crystal & space group & lab value & theory & V/N [Å³ per atom] \\
\hline
tetragonal Ni$_4$HfAs$_2$ & P4$_2$/mnm & - & r2SCAN meta-GGA & 13.0 \\
YRe2GeC & Cmcm & - & DFT (PBE) & 16.2 \\
monoclinic CdCaBr$_4$ & C2/m & - & PBE+D3(BJ) & 30.5 \\
monoclinic ordered W$_{0.5}$Mo$_{0.5}$Se$_{1.5}$Te$_{0.5}$ & C2/m & - & PBE+D3(BJ) & 20.9 \\
rhombohedral lutetium orthoaluminate & R3c & - & DFT (PBEsol) & 10.1 \\
orthorhombic Ru$_2$WZr$_3$Si$_3$ & Amm2 & - & DFT (PBE) & 16.3 \\
tetragonal Zn$_5$CaB$_2$N$_6$ & I4/mmm & - & MACE-MPA-0 (machine-learned potential) & 11.6 \\
B20 cobalt monosilicide & P2$_1$3 & - & SevenNet-l3i5 (machine-learned potential) & 10.9 \\
trigonal Ge$_2$SbBiS$_5$ & P3m1 & - & optB88-vdW & 23.4 \\
monoclinic ordered In$_{0.4}$Al$_{0.6}$As & C2 & - & MACE-MPA-0 (machine-learned potential) & 25.6 \\
ScGaAl2O6 & R3 & - & MACE-MPA-0 (machine-learned potential) & 9.7 \\
tetragonal LaB$_4$C$_2$ & P4/mmm & - & DFT-LDA & 9.1 \\
rhombohedral ordered NiGe$_{0.25}$Si$_{0.75}$ & R3 & - & AM05 & 11.5 \\
Sc2PBr3 & P4/mmm & - & PET-MAD-S 1.6 (machine-learned potential) & 25.6 \\
rhombohedral ordered In$_{0.5}$Ga$_{0.5}$S & R3m & - & PBE+D3(BJ) & 23.7 \\
L1₀-ordered AuAg & - & - & DFT (PBEsol) & 16.7 \\
wurtzite GaN & P63mc & volume 11.52 Å³/atom (diffraction) & MACE-MPA-0+D3(BJ) (machine-learned potential) & 11.4 \\
trigonal Cd$_6$Te$_5$Se & P31m & - & DFT (PBE) & 35.3 \\
Mg3ZnO4 & Cmmm & - & DFT (PBEsol) & 9.4 \\
anatase hafnium(IV) oxide & - & HfO2 (P21/c): volume 11.53 Å³/atom (diffraction) & DFT (PBE) & 14.4 \\
hexagonal CoRh & P6$_3$/mmc & - & MACE-MPA-0 (machine-learned potential) & 12.9 \\
trigonal B$_2$NP & P3m1 & - & GFN1-xTB (tight binding) & 9.0 \\
trigonal beryllium dichloride & P$\bar{3}$m1 & BeCl2 (Ibam): volume 22.58 Å³/atom (diffraction) & r2SCAN+D3(BJ) & 17.2 \\
KCoMnAs2 & I-4m2 & - & PET-OMat-S (machine-learned potential) & 20.7 \\
orthorhombic ReMoW$_2$S$_8$ & Pmm2 & - & DFT-LDA & 16.9 \\
Si7Ge & P-43m & - & DFT (PBEsol) & 20.3 \\
hexagonal MgAuY & P$\bar{6}$2m & - & DFT (PBEsol) & 21.6 \\
tetragonal ordered PbHf$_{0.5}$Ti$_{0.5}$O$_3$ & P4/mmm & - & SevenNet-0+D3(BJ) (machine-learned potential) & 13.2 \\
monoclinic Al$_4$Ni$_3$ & C2/m & - & EAM (force field) & 13.9 \\
cubic stannous telluride & - & volume 31.45 Å³/atom (diffraction) & PET-MAD-S 1.6 (machine-learned potential) & 32.6 \\
tetragonal ordered AlP$_{0.25}$As$_{0.75}$ & I$\bar{4}$2m & - & MACE-MPA-0 (machine-learned potential) & 22.7 \\
cubic ordered CdTe$_{0.75}$S$_{0.25}$ & P$\bar{4}$3m & - & DFT (PBEsol) & 31.7 \\